crystal & symmetry & case & theory & remark & result & lab value \\
\hline
Al$_2$GeO$_5$ & Cmcm, no. 63 & - & DSH & - & computed bandgap energy 7.92 eV & - \\
AcCuTeO$_6$ & P312, no. 149 & - & PBEsol0 & - & total magnetic moment per atom 0.22 μB per atom & - \\
Zr$_2$BiSb & R3m, no. 160 & -1.5% strain applied along the [0001] axis & HISS & - & mean density of states in a window of roughly ±0.2 eV centred on E$_F$ 0.172 states/eV per atom; average electron speed at the Fermi level 3.199 10⁵ m/s & - \\
MgHg$_6$Se$_5$Te$_2$ & R3m, no. 160 & biaxial ε$_∥$ = -1.6%, (0001) plane & r2SCAN & - & out-of-plane strain ε$_⊥$ for the (0001) orientation 1.433 % & - \\
Ba$_3$B$_2$Ti$_3$O$_{12}$ & P$\bar{6}$2m, no. 189 & biaxial ε$_∥$ = +0.8%, (0001) plane & r2SCAN & - & unit cell dimension a 8.870 Å; unit cell dimension c 3.790 Å; ρ 4.946 g/cm³; avg. NN distance r$_{NN}$ 1.812 Å; shortest center-to-vertex distance in the Ba coordination polyhedron 2.732 Å; longest center-to-vertex distance in the Ba coordination polyhedron 3.293 Å & unstrained Ba3B2Ti3O12 (P-62m): a = 8.738, c = 3.942 Å (diffraction) \\
WS$_2$ & P6$_3$mc, no. 186 & lattice fixed to that of SnS$_2$ & rVV10 & - & lowest optical phonon frequency at Γ (imaginary shown as negative) -69.57 cm-1 & - \\
ordered Hf$_{0.5}$Ti$_{0.5}$Au & P4mm, no. 99 & at a pressure of 7.5 GPa & r2SCAN & without LO-TO splitting & highest optical phonon frequency at Γ 272 cm-1 & - \\
Cd$_3$ZnSeTe$_3$ & R3m, no. 160 & biaxial ε$_∥$ = -0.75%, (10$\bar{1}$0) plane & PBEsol & - & V/N 30.8 Å3/atom & - \\
Cs$_2$RbPF$_6$ & Fm$\bar{3}$m, no. 225 & lattice fixed to that of Cs$_2$RbAsF$_6$ & r2SCAN & - & computed bandgap energy 4.29 eV & - \\
chalcopyrite ZnSnAs2 & I-42d & -1.6% uniaxial strain along [001] & HSE06 & - & computed bandgap energy 0.63 eV & unstrained ZnSnAs2 (I-42d): band gap 0.7 eV \\
BaNbAuAs$_2$ & I$\bar{4}$m2, no. 119 & - & r2SCAN-L & - & mean density of states in a window of roughly ±0.2 eV centred on E$_F$ 0.887 states/eV per atom & - \\
PbCdSn$_2$Se$_4$ & C2/m, no. 12 & - & LDA & - & heat of formation -0.42 eV per atom & - \\
Na$_6$In$_2$As$_3$P & Cm, no. 8 & - & DSH & - & computed bandgap energy 1.42 eV & - \\
TaNbW$_8$Mo$_2$ & Cm, no. 8 & - & HSE06 & - & V/N 16.0 Å3/atom & - \\
SrCa3Au4As4 & C2/m & - & r2SCAN & - & heat of formation -1.01 eV per atom & - \\
Rb$_2$P$_3$N$_3$ & Fmmm, no. 69 & - & OFR2 & - & computed bandgap energy 0.43 eV & - \\